[DFT-PBE] TaW (Pm-3m): K0 = 247 GPa
[DFT-PBEsol] K4CuCrS4 (No. 23), biaxial ε∥ = +1%, (001) plane: N(E) within ~0.2 eV of EF = 0.508 states/eV per atom, spin polarisation near the Fermi level = 100 %, largest atomic spin magnetic moment = 2.595 μB, strain energy per atom = 0.572 meV/atom, mean biaxial stress (tension positive) = 0.428 GPa
[DFT (r2SCAN)] KNaTa2Se6 (P4/mmm): enthalpy of formation = -0.8 eV atom⁻¹
[PET-OMat-S (machine-learned potential)] ZrSi3CGe3 (No. 25): enthalpy of formation = 0.1 eV atom⁻¹
[DFT-PBE] Nb (Im-3m): elastic stiffness constant C44 = 15.50 GPa, polycrystalline Poisson's ratio ν (Hill average) = 0.426, longitudinal wave speed cL in a polycrystal = 4.911 km s⁻¹, transverse acoustic velocity vT in polycrystalline form = 1.759 km s⁻¹, Debye temperature from elastic constants = 226.7 K; vs experiment: C44 = 28.7 GPa (single crystal, 300 K), Poisson's ratio = 0.38 (bcc, 293 K), longitudinal speed of sound = 5100 m/s (bcc, 293 K), transverse speed of sound = 2100 m/s (bcc), Debye temperature = 275 K (bcc, 298 K)
[DFT (r2SCAN)] Sn4Ge9Si3 (No. 156): atomic volume = 25 Å^3/atom
[hybrid DFT (HSE06)] Pb2SnTiO6 (No. 225), at p = 3 GPa: calculated minimum direct energy gap = 4.288 eV
[DFT-PBEsol] Ag2FBr (No. 38) (remark: doubtful: the cell's symmetry or starting geometry may have kept it from a lower structure): longest F–neighbour distance in the first coordination sphere = 2.575 angstrom
[DFT-PBEsol] As2O5 (Cmmm): density = 4.952 g cm⁻³, mean nearest-neighbour (NN) spacing = 1.797 angstrom, a = 3.691 angstrom, lattice parameter b = 11.85 angstrom, c = 3.523 angstrom, average As-site bond length (6 nearest neighbors) = 1.841 angstrom; vs experiment: As2O5 (phase not stated): density = 4.32 g/cm³ (described as amorphous powder)
[LAK] TiRuNiPt (No. 99): N(E) within ~0.2 eV of EF = 1.026 states/eV per atom, mean carrier speed at the Fermi energy = 2.201 10⁵ m/s
[DFT (r2SCAN)] α-Ti3AlC2: a = 3.072 angstrom, c = 18.64 angstrom, density = 4.243 g cm⁻³, mean nearest-neighbour (NN) spacing = 2.232 angstrom, minimum first-shell coordination distance d_min of Al = 2.894 angstrom, longest Al–neighbour distance in the first coordination sphere = 3.072 angstrom; vs experiment: a = 3.084, c = 18.63 Å (powder, Powder XRD), density = 4.2 g/cm³ (312 MAX phase)
[DFT (r2SCAN)] CaSrNF (No. 160): calculated bandgap energy = 2.2 eV